Simulation summary

Within r²SCAN, Al<sub>2</sub>AuMg<sub>3</sub>Y<sub>3</sub> [P-62m] is found to have a calculated band gap with SOC of 0.00 eV.
Within HSE, BrCl<sub>6</sub>TcTl<sub>2</sub> [P1] is found to have a calculated E<sub>g</sub> of 1.08 eV.
CoCrLa<sub>2</sub>O<sub>6</sub> [P2<sub>1</sub>/c] was studied in r²SCAN+U, where its effective density of states in the valence band at 300 K equals 1.2e+20 cm^-3, its spacing between the uppermost valence band and the next one of like spin equals 0.00 eV and its energy distance to the opposite-spin VBM equals 0.95 eV.
Within r²SCAN, TiVMoCo [P4mm] is found to have a reflectance at 450 nm of 57 %, a reflectance at 550 nm of 60 %, a reflectance at 633 nm of 64 % and a reflectance at 650 nm of 65 %.
Within r²SCAN, FeMo<sub>2</sub>Pt [Pmmm] is found to have an average iron spin moment with its induced spin polarisation included of 1.74 Bohr magnetons.
Within r²SCAN, Ba<sub>2</sub>Pd<sub>2</sub>Pt [Immm] is found to have a V/N of 25.2 Å³ per atom.
AgNi<sub>3</sub>Zr<sub>8</sub> [P4/mmm] was studied in r²SCAN, where its electronic DOS at the Fermi energy equals 0.61 per eV per atom.
Within r²SCAN+U, BaMnO<sub>8</sub>V<sub>2</sub> [C2/m] is found to have an average manganese spin moment with its induced spin polarisation included of 3 Bohr magnetons.
Within r²SCAN, InLi<sub>2</sub>Pd [F-43m] is found to have an ε″ (interband, 3 eV) of 4.2 and an ε″ (interband, 5 eV) of 6.1.
Within r²SCAN+rVV10, I<sub>4</sub>NaSb [C2/m] is found to have a m<sub>e</sub>* of 0.37 m_0.
Br<sub>2</sub>Cu<sub>2</sub>O<sub>6</sub>PbSe<sub>2</sub> [Cmcm] was studied in HSE, where its largest absolute integrated magnetization in any Cu atomic sphere equals 0.76 Bohr magnetons.
Ga<sub>5</sub>Sn [Cmmm] was studied in r²SCAN, where its width of the hyperbolic frequency range equals 0.00 eV and its average imaginary part of the interband relative permittivity (800–2500 nm) equals 55.
O<sub>33</sub>Ta<sub>12</sub>W [C2] was studied in HSE, where its calculated E<sub>g</sub> equals 3.75 eV.
Within r²SCAN+rVV10, Ge<sub>2</sub>La<sub>6</sub>PS<sub>3</sub> [C2/m] is found to have a maximum ρλ over the transport axes of 50.8 ×10⁻¹⁶ Ω m².
Within r²SCAN, Ga<sub>4</sub>Pt<sub>3</sub>Sr [P4/mmm] is found to have a ⟨V<sub>Bader</sub>⟩(Sr) of 18.1 Å³, a ⟨V<sub>Bader</sub>⟩(Pt) of 25.6 Å³ and a ⟨V<sub>Bader</sub>⟩(Ga) of 14.4 Å³.
FeP<sub>4</sub>Si<sub>4</sub> [P1] was studied in HSE, where its calculated minimum direct band gap equals 2.10 eV and its calculated band gap with SOC equals 1.85 eV. In the lab, it shows a smallest direct gap of 1.29 eV (powder, diffuse reflectance) and a band gap of 1.18 eV (powder, diffuse reflectance).
Within r²SCAN+rVV10, Cs<sub>2</sub>O<sub>5</sub>Pu [P4/mmm] is found to have a V/N of 23.3 Å³ per atom.
Within r²SCAN+rVV10, Rb3Ag2CaCl9 [P-3m1] is found to have a formation energy per atom of -1.74 eV/atom.
Br<sub>4</sub>CoLiNa [I-4] was studied in r²SCAN+U+rVV10 shifted to the HSE06 gap, where its direct-transition absorption onset at α = 1 × 10⁴ cm⁻¹ equals 4.40 eV, its calculated E<sub>onset</sub> − E<sub>g</sub> equals 0.31 eV, its direct-transition absorption onset at α = 10 × 10⁴ cm⁻¹ equals 4.46 eV, its direct absorption coefficient at 589 nm equals 0.00 per μm and its limiting efficiency of a 0.5-micrometre-thick solar cell based on the direct absorption spectrum equals 0.0 %.
AgMg2GaS4 [I-42m] was studied in r²SCAN, where its bulk modulus B equals 63 GPa.
Within r²SCAN, Ir<sub>3</sub>PtV<sub>2</sub> [Cmmm] is found to have a mean Bader effective charge Q<sub>B</sub> of V of 1.31 e, a mean Bader effective charge Q<sub>B</sub> of Ir of -0.68 e and a mean Bader effective charge Q<sub>B</sub> of Pt of -0.56 e.
Co<sub>4</sub>Ga<sub>3</sub>Nb [R-3m] was studied in r²SCAN, where its 4d-projected electron count per Nb site in the occupied bands equals 4.3, its occupied Nb 4d band centre relative to E<sub>F</sub> equals -3.30 eV, its 3d-projected electron count per Co site in the occupied bands equals 7.9, its occupied Co 3d band centre relative to E<sub>F</sub> equals -1.98 eV, its 4s-projected electron count per Ga site in the occupied bands equals 1.1 and its occupied Ga 4s band centre relative to E<sub>F</sub> equals -7.61 eV.
Within HSE, C<sub>14</sub>H<sub>10</sub>O<sub>5</sub> [C2/c] is found to have a calculated E<sub>g</sub> of 3.89 eV.
O<sub>7</sub>Sr<sub>3</sub>TiV [I4mm] was studied in r²SCAN, where its Néel point equals 103 K, its molecular-field ordering temperature equals 240 K, its paramagnetic Curie–Weiss temperature equals -234 K, its magnon bandwidth equals 144 meV, its fastest spin-wave speed equals 61 km s⁻¹ and its min. magnon speed equals 0.00 km s⁻¹.
AgMoO<sub>6</sub>Sr<sub>2</sub> [P2<sub>1</sub>/c] was studied in r²SCAN (remark: elastically unstable), where its elastic constant C<sub>44</sub> equals 60.4 GPa, its elastic constant C<sub>55</sub> equals 52.6 GPa, its elastic constant C<sub>66</sub> equals -65.8 GPa, its elastic constant C<sub>15</sub> equals 4.0 GPa, its elastic constant C<sub>25</sub> equals -8.5 GPa and its elastic constant C<sub>35</sub> equals 16.4 GPa.
Within r²SCAN+rVV10, Ag<sub>2</sub>CsSe<sub>4</sub>V [Ama2] is found to have a formation energy per atom of -0.72 eV/atom.
MoO<sub>4</sub>P [Cmcm] was studied in r²SCAN+U, where its m<sub>e</sub>* equals 1.20 m_0.
Rb<sub>3</sub>TaTe<sub>4</sub> [I-43m] was studied in r²SCAN+rVV10, where its energy separation between the two highest valence bands equals 0.00 eV.
AsNZr<sub>2</sub> [P6<sub>3</sub>/mmc] was studied in r²SCAN, where its ε″ (interband, 0.5 eV) equals 53, its ε″ (interband, 0.75 eV) equals 48, its ε″ (interband, 1 eV) equals 39, its ε″ (interband, 1.25 eV) equals 29, its ε″ (interband, 1.5 eV) equals 25 and its ε″ (interband, 2 eV) equals 18.
Within r²SCAN+rVV10, C<sub>8</sub>H<sub>17</sub>N<sub>5</sub>O<sub>2</sub> [P-1] is found to have an effective mass of holes at 2° to the a-axis of 2.1 m_0, an effective mass of holes at 3° to the ac-plane normal of 24 m_0 and a m<sub>h</sub>* (2° from c*) of 49 m_0.
Ba<sub>2</sub>F<sub>10</sub>Fe<sub>3</sub> [P2<sub>1</sub>/c] was studied in r²SCAN+U, where its V/N equals 14.2 Å³ per atom.
Within r²SCAN, AsGeS<sub>2</sub>Sc<sub>4</sub> [P2/m] is found to have a ⟨V<sub>Bader</sub>⟩(Sc) of 11.0 Å³, a ⟨V<sub>Bader</sub>⟩(Ge) of 29.1 Å³, a ⟨V<sub>Bader</sub>⟩(As) of 29.0 Å³ and a ⟨V<sub>Bader</sub>⟩(S) of 26.2 Å³.